| Formula | Symmetry | Method | Result | lab value |
|---|---|---|---|---|
| Na2OH6F6 | P21/c, No. 14 | r²SCAN+rVV10 | exfoliation energy per unit area 19.0 meV/Å² | - |
| tetragonal AgInS2 | - | DFT-PBE | ρ 4.72 g/cm3; energy relative to competing phases -48 meV per atom; cohesive energy 3.18 eV/atom | density = 5 g/cm³ (chalcopyrite, X-ray) |
| NbTe2 | P63/mmc, No. 194 | r²SCAN+rVV10 | cell volume per atom 27.2 Å^3/atom | NbTe2 (C2/m): volume = 26.20 Å³/atom (diffraction) |
| TaNb4Si3 | I4/mcm, No. 140 | DFT-PBE | net magnetic moment μ 0.00 μ_B/atom | - |